Calculated properties

| Compound | Symmetry | System | measured | Method | Result |
|---|---|---|---|---|---|
| Sc2MgN | R-3m | - | - | r2SCAN | bulk modulus 82 GPa |
| columbite-type Nb$_{2}$CaO$_{6}$ | - | hydrogen interstitial defect (H$_{i}$) | - | the study of a defect (r²SCAN, against HSE06's band edges) | defect's formation energy in mid-gap, under the growth that favours it 0.22 eV |
| MgPS₃F | R3̄, #148 | - | - | r²SCAN+rVV10 | density 2.29 g/cm³; energy above competing phases 198 meV/atom; cohesive energy 3.79 eV/atom |
| Ni$_{3}$Zr$_{6}$NaAs$_{7}$ | P-6m2, #187 | - | - | r2SCAN | bulk modulus 98 GPa |
| Zn$_{9}$Au$_{2}$Pd$_{6}$Ir(331) slab | Cmmm, #65 | - | - | the study of adsorption in HSE06 (starting from r²SCAN's structures) | adsorption energy of H by HSE06 -0.91 eV; adsorption energy of S by HSE06 -1.16 eV; adsorption energy of H less that of S by HSE06 0.25 eV |
| Sn$_{2}$Ga$_{3}$Rh$_{2}$Ni$_{2}$ | P4/nmm, #129 | - | - | r2SCAN | volume 15.3 Å³/atom |
| Ba3Mo2O8 | C2 | - | - | r²SCAN+U | formation energy -2.65 eV/atom |
| Sc$_{12}$K$_{2}$Ge$_{3}$S$_{12}$ | C2/m, #12 | - | - | r2SCAN | formation energy -1.88 eV/atom |
| Ga$_{6}$Hg$_{3}$PdRh$_{6}$ | P4/mmm, #123 | - | - | r²SCAN, with faces that a learned potential relaxed and DFT didn't | formation energy of a 5 nm particle, from slabs that a learned potential relaxed and DFT didn't -0.357 eV per atom |
| Gd$_{6}$CmO$_{12}$ | R-3, #148 | - | - | r2SCAN | shear modulus 63 GPa; Young's modulus 164 GPa |
| LaSe$_{2}$ | P2$_{1}$/c, #14 | - | - | r2SCAN | density 6.24 g/cm³; energy above competing phases -7 meV/atom; cohesive energy 5.02 eV/atom |
| Ta3Ge | P42/n | - | Ta3Ge (phase not stated): band gap 0 eV (a metal, no gap) | r²SCAN+rVV10 | calculated band gap 0.00 eV |
| Cd$_{2}$CoB$_{2}$F$_{14}$(0001) slab | P-3, #147 | - | - | HSE06, as a correction to r²SCAN+rVV10 | ionisation energy by HSE06 12.51 eV; electron affinity by HSE06 at the most stable face 8.83 eV |
| Na$_{2}$SbAsTe$_{4}$ | P2/m, #10 | - | - | r²SCAN+rVV10 | volume 29.7 Å³/atom |
| transjordanite (Ni$_{2}$P) | - | - | band gap 0 eV (metallic, no gap) | r2SCAN | calculated band gap 0.00 eV |
| MgCa$_{2}$TeSe$_{2}$ | Immm, #71 | - | - | r²SCAN+rVV10 | shear modulus 33 GPa; Young's modulus 82 GPa |
| CaMgSe2 | R-3m | start: r²SCAN | - | G₀W₀@r²SCAN | least direct gap by G0W0 from r2SCAN 4.44 eV; excess of the least direct gap over the band gap by G0W0 from r2SCAN 0.04 eV |
| VAl$_{3}$O$_{6}$ | C2, #5 | - | - | r²SCAN+U | shear modulus 95 GPa; Young's modulus 245 GPa |
| Zr$_{9}$Hf$_{4}$N$_{14}$ | P-3m1, #164 | - | - | r2SCAN | magnetic moment 0.00 μB/atom |
| AuPt$_{4}$IrNi$_{26}$Ge$_{30}$BAs(011) slab | Pm, #6 | slab: large | - | r2SCAN | adsorption energy of H2O by r2SCAN -0.40 eV; adsorption energy of NH3 by r2SCAN -1.18 eV; adsorption energy of H2O less that of NH3 by r2SCAN 0.78 eV |
| Ti3GeSiN6 | P21/m | - | - | r2SCAN | shear modulus 88 GPa; Young's modulus 211 GPa |
| MoGaO$_{4}$ | C2/m, #12 | - | - | r2SCAN | shear modulus 43 GPa; Young's modulus 116 GPa |
| LuLaO$_{3}$ | Ibca, #73 | - | - | r²SCAN+U ΔSCF, scaled to measurement | estimated energy of Ce³⁺'s lowest 4f-5d absorption 2.35 eV |
| CdPd$_{4}$KB$_{2}$ | I-42m, #121 | - | - | PBEsol | density 6.45 g/cm³; energy above competing phases 228 meV/atom; states at Fermi level 0.44 per eV per atom |
| ScTiN2 | Fd-3m | - | - | r2SCAN | volume 10.3 Å³/atom |
| AlGa$_{2}$Se$_{2}$S$_{2}$(0001) slab | P-3m1, #164 | - | - | band alignment in G0W0 (on r²SCAN's bands) | ionisation energy by G0W0 at the most stable face 8.44 eV; electron affinity by G0W0 5.58 eV |
| pyrite-type SnO$_{2}$ | Pa-3, #205 | - | - | DD-RSH-CAM with spin-orbit coupling | calculated excess of the least direct gap over the band gap by DD-RSH-CAM 0.12 eV |
| Cd$_{2}$O$_{2}$H$_{2}$ClF | Pmc2$_{1}$, #26 | - | - | r²SCAN+rVV10 | electrons' distance to the next band at their edge 1.95 eV; holes' least distance to the next band, among the states near their edge 0.00 eV; hole mass in the lightest direction 0.74 mₑ; hole mass in the heaviest direction 25 mₑ; distance from the holes' edge to the other spin's 0.00 eV; holes' distance to the next band at their edge 0.03 eV |
| In$_{4}$As$_{3}$Se | I-42m, #121 | - | - | r²SCAN+rVV10 | shear modulus 12 GPa; Young's modulus 32 GPa |
| ThNF | Pnma, #62 | - | ThNF (R-3m): band gap 3.0 eV (approximate experimental value) | optB86b-vdW | calculated band gap 3.17 eV |
| cubic WNaO$_{3}$(211) slab | - | - | - | PBEsol | surface energy 1.51 J/m2 |
| ZnMn$_{4}$C$_{2}$(100) slab | Pnma, #62 | - | - | r2SCAN | work function 4.56 eV |